With DFT (PBEsol), we obtain for Cu2O (space group Pn-3m) (+1.5% biaxial strain in the (001) plane, other dimensions held) an avg. NN distance rNN of 1.851 angstrom, a shortest Cu–X distance (X in the first shell) of 1.851 angstrom and a maximum distance from Cu to its first-shell neighbors of 1.851 angstrom.
Calculations on Tl2ZnSnS4 (space group No. 12) with DFT (PBE) (remark: doubtful) yield an electron effective mass m* of 0.39 m0.
Experimentally, RbO4I (I41/a) at ambient pressure has a volume of 19.04 Å³/atom (diffraction). Calculations on RbO4I (space group F-43m) (at 6 GPa) with DFT (PBE) yield a mean atomic volume of 20.1 Å³/atom.
When MoO3 (Pnma) is measured, the formation enthalpy is -714 kJ/mol. With r2SCAN meta-GGA, we obtain for beta′-MoO3 (space group No. 14) (remark: doubtful: it includes the strain energy of another functional's geometry) a formation enthalpy of -2.06 eV/atom.
With DFT (PBE), we obtain for a 2D sheet of PtPdS4 (ε_biax = +1.5% in plane) a calculated Eg^dir of 1.153 eV.
Calculations on HgZn3S4 (space group No. 156) with r2SCAN meta-GGA yield a directionally averaged hole effective mass (harmonic mean) of 0.580 m0.
With r2SCAN meta-GGA, we obtain for Ga2AlPAs2 (space group Cm) a mean atomic volume of 21.9 Å³/atom.
With HSE06@PBE, we obtain for Sn2CO6 (space group C222) (at 3 GPa) a calculated electronic band gap of 3.44 eV.
With PBE+D3(BJ), we obtain for AuScCl4 (space group No. 12) (under an applied pressure of 1.5 GPa) (remark: without LO-TO splitting) a highest phonon wavenumber at q = 0 (without LO–TO splitting) of 317 cm-1.
Calculations on SnGeSi2O8 (space group No. 10) (ε_biax = -1.2% in the (001) plane) with rigid-ion Morse (force field) yield a mean atomic volume of 9.3 Å³/atom.
With r2SCAN meta-GGA, we obtain for Ir2GaAs (space group P-6m2) a N(E) within ~0.2 eV of EF of 0.359 states/eV per atom and a mean magnitude of the group velocity on the Fermi surface of 7.942 10⁵ m/s.
Calculations on Fe2CoPd (space group No. 47) (ε_biax = -0.5% in the (010) plane) with DFT (PBEsol) yield an a of 2.700 angstrom, a lattice parameter b of 5.708 angstrom, a cell length c of 9.450 angstrom, a mass per unit volume of 9.477 g/cm^3, an avg. NN distance rNN of 2.444 angstrom and a shortest Co–X distance (X in the first shell) of 2.447 angstrom.
With DFT (PBEsol), we obtain for a 2D sheet of Bi4SeTe5 (uniaxial ΔL/L0 = +3.6% along the in-plane direction orthogonal to a shortest lattice vector) an EA of 4.82 eV.
With r2SCAN meta-GGA, we obtain for Cr2SbTe (space group No. 187) (ε_biax = -2.4% in the (0001) plane) an a of 3.959 angstrom, a cell length c of 6.414 angstrom, a mass per unit volume of 6.740 g/cm^3, an avg. NN distance rNN of 2.778 angstrom, a shortest Te–X distance (X in the first shell) of 2.820 angstrom and a maximum distance from Te to its first-shell neighbors of 2.820 angstrom.
Calculations on AgCuAl (space group No. 156) (under an applied pressure of 6 GPa) with r2SCAN meta-GGA yield a dilatation ΔV/V of -4.485 %.
Calculations on RuFeAl2 (space group P4/mmm) (at 6 GPa) with r2SCAN meta-GGA yield a N(E) within ~0.2 eV of EF of 0.755 states/eV per atom, a mean magnitude of the group velocity on the Fermi surface of 3.736 10⁵ m/s, a spin polarization near the Fermi level of -51.54 % and a max. atomic spin moment ms of 1.895 μB.
In the lab, GeO2 (rutile, P42/mnm) at ambient pressure shows a band gap of 4.6 eV (single crystal, spectroscopic ellipsometry). With rSCAN, we obtain for rutile GeO2 (under an applied pressure of 4 GPa) a calculated electronic band gap of 2.46 eV.
In experiments on LaAlO3 (amorphous), the band gap is 5.6 eV. Calculations on cubic LaAlO3 (space group No. 221) with HSE06@PBE yield a calculated electronic band gap of 5.21 eV.
Measurements on unstrained KCdSb (tetragonal, P4/nmm) find a = 4.778, c = 8.277 Å (powder XRD). Calculations on KCdSb (space group No. 129) (ε_biax = +2% in the (001) plane) with DFT (PBEsol) yield an a of 4.883 angstrom, a cell length c of 8.032 angstrom, a mass per unit volume of 4.738 g/cm^3, an avg. NN distance rNN of 3.177 angstrom, a shortest Sb–X distance (X in the first shell) of 2.965 angstrom and a maximum distance from Sb to its first-shell neighbors of 2.965 angstrom.
With DFT (PBE), we obtain for NiAuSi4 (space group P4/mmm) (at 4.5 GPa) an a of 3.856 angstrom, a cell length c of 6.176 angstrom, a mass per unit volume of 6.654 g/cm^3, an avg. NN distance rNN of 2.397 angstrom, a shortest Au–X distance (X in the first shell) of 2.590 angstrom and a maximum distance from Au to its first-shell neighbors of 2.590 angstrom.
With r²SCAN+D3(BJ), we obtain for HfZrS4 (space group No. 156) a mass per unit volume of 4.850 g/cm^3, an avg. NN distance rNN of 2.549 angstrom, an a of 3.648 angstrom, a cell length c of 11.82 angstrom and a mean bond length between the Zr site and its 6 nearest neighbours of 2.557 angstrom.
With DFT (PBE), we obtain for Pt2GeSi (space group No. 31) a N(E) within ~0.2 eV of EF of 0.229 states/eV per atom.
Calculations on CoNi2Ge6 (space group No. 139) (ε_biax = +1% in the (001) plane) with DFT (PBE) yield a mean atomic volume of 15.8 Å³/atom.
With HSE06@PBE, we obtain for WMoO6 (space group Cmm2) a calculated Eg^dir of 2.742 eV.